We ran r2SCAN on the CoPt2(110) surface [I41/amd, no. 141] (8.0 Å film) and found that its magnetic moment is 1.0 μB per atom. We ran TM on Cu2Ga2Y [I4/mmm, no. 139] and found that its density of states within about 0.4 eV of the Fermi level is 0.480 states/eV per atom. When C4CoLa3 [P-1, no. 2] is calculated with WC, the density of states within about 0.4 eV of the Fermi level is 0.337 states/eV per atom. When CdInLiSe3 [Cm, no. 8] is calculated with MACE-MPA-0 (machine-learned potential), the formation energy is -0.8 eV per atom. We ran PBEsol on a neutral scandium vacancy (V_Sc) in CuSc3Si2Zn3 [P31m, no. 157] (27-atom cell) and found that its density of states within about 0.4 eV of the Fermi level is 0.379 states/eV per atom. When the Mg3Ni4Ti(110) surface [P4/mmm, no. 123] (8.4 Å film) is calculated with r2SCAN, the calculated band gap is 0.0 eV. When Ag2CdS2SeSnTe [Cm, no. 8] is calculated with r2SCAN, the median energy of the optical transitions is 4.004 eV and the energy of mixing from Ag2CdSnS3Se and Ag2CdSnTe3Se in the Cm structure is 14.88 meV/atom. When an arsenic substitutional on sulfur (As_S) (site 1 of 3) in HfS3SeSn [P-1, no. 2] (1 in 12) is calculated with r2SCAN+rVV10, the substitution energy is 2.2 eV. When an atomically thin sheet of InSbSn2Te5 [P21, no. 4] (2 layers) is calculated with rVV10 (remark: doubtful: differences from other cells or methods may come from unequal k-meshes, smearings or other settings), the hole mass (harmonic mean over directions) is 0.180 m_e. We ran r2SCAN on the InPd2Zr(110) surface [P4/mmm, no. 123] (9.6 Å film) and found that its density of states within about 0.2 eV of the Fermi level is 0.622 states/eV per atom. We ran HSE06 on the MoTa2(110) surface [I4/mmm, no. 139] (9.1 Å film) and found that its calculated band gap is 0.0 eV. When an iron substitutional on ruthenium (Fe_Ru) in filled skutterudite BaRu4Sb12 (1 in 8) is calculated with PBEsol, the lattice constant a is 9.285 Å, the mean distance from the doped site to its 6 nearest neighbours is 2.563 Å and the change in volume per atom is -0.641 %. We ran HSE06 on the (010) surface of MgHgS2 [Cm] (4.1 Å film) and found that its electron affinity is 3.6 eV. We ran LDA on AlSn2Y [P4/mmm, no. 123] and found that its density of states within about 0.4 eV of the Fermi level is 0.444 states/eV per atom. When a bromine substitutional on sulfur (Br_S) in Ag2CdS2Se2Sn [Fmm2, no. 42] (1 in 8) is calculated with HSE06 (remark: doubtful), the calculated widest gap near the Fermi level is 0.602 eV. When HLaO2 [P21/m, no. 11] is calculated with HSE06, the calculated band gap is 5.5 eV. We ran BEEF-vdW on INU [P4/nmm, no. 129] (remark: doubtful) and found that its calculated band gap is 0.0 eV. When a carbon substitutional on nitrogen (C_N) (site 2 of 6) in N6NbTiZr4 [P3m1, no. 156] (1 in 24) is calculated with r2SCAN, the lattice constant a is 3.187 Å, the mean distance from the doped site to its 6 nearest neighbours is 2.265 Å and the change in volume per atom is 0.416 %. When NbRu3 [I4/mmm] is calculated with SevenNet-0 (machine-learned potential), the formation energy is -0.1 eV per atom. When an atomically thin sheet of Cl6Mg2Mn [C2/m, no. 12] (1 layer) is calculated with rVV10, the electron affinity is 4.6 eV. When a neutral strontium vacancy (V_Sr) in Bi2Cs2MgSr [P-4m2, no. 115] (24-atom cell, from the pure elements) is calculated with HSE06 (remark: doubtful: it includes the strain energy of another functional's geometry), the formation energy is 3.6 eV. When Nb substituting for Ge in post-perovskite MgGeO3 [Cmcm] (1 in 6) is calculated with evGW0@r2SCAN, the calculated widest gap near the Fermi level is 2.587 eV and the calculated gap between filled and empty levels is 2.171 eV. When undoped MgGeO3 (Pbca) is measured, the optical gap is 5.68 eV (polycrystal, 295 K, diffuse reflectance). When B substituting for C in Hf4GeC2P [P-6m2] (1 in 8) is calculated with LDA (remark: doubtful: it includes the strain energy of another functional's geometry), the substitution energy is 1.0 eV. We ran r2SCAN on a neutral arsenic vacancy (V_As) (next to 2 Ga and 2 In) in As3Ga3InN [Pm, no. 6] (32-atom cell) and found that its mean outward shift of the defect site's first shell of neighbours is -0.243 Å and its largest shift of a host atom is 0.987 Å. When the Ag2Al2Cu(010) surface [Imm2, no. 44] (7.5 Å film) is calculated with r2SCAN+SOC, the calculated band gap is 0.0 eV. When a neutral N interstitial in Rh3Cu5 [R-3m] (32-atom cell) is calculated with r2SCAN+D3(BJ)-ATM, the density of states within about 0.4 eV of the Fermi level is 0.751 states/eV per atom. We ran LDA on a sheet of HfSSe [Cm] (1 layer) and found that its electron affinity is 5.3 eV. We ran SevenNet-l3i5 (machine-learned potential) on La2Pd6Al [P-3m1] and found that its bulk modulus is 108 GPa. We ran PBEsol on Zn substituting for Al (next to 1 Al, 10 Fe and 3 Ga) in Fe7GaAl4 [P-3m1] (1 in 12) and found that its lattice constant a is 4.046 Å, its lattice constant c is 10.07 Å, its mean distance from the doped site to its 14 nearest neighbours is 2.648 Å and its change in volume per atom is -0.070 %. We ran r2SCAN+SOC on the (110) surface of LaHfRh2 [P4/mmm] (9.2 Å film) and found that its density of states within about 0.2 eV of the Fermi level is 0.634 states/eV per atom. When the AgCl6Rb2Rh(110) surface [Fm-3m, no. 225] (10.5 Å film) is calculated with HSE12s, the calculated band gap is 2.2 eV. When neutral antisite antimony on the tellurium sublattice (Sb_Te) in Sb3Te2 [R-3m, no. 166] (65-atom cell, Te-rich) is calculated with PBEsol, the formation energy is 0.5 eV.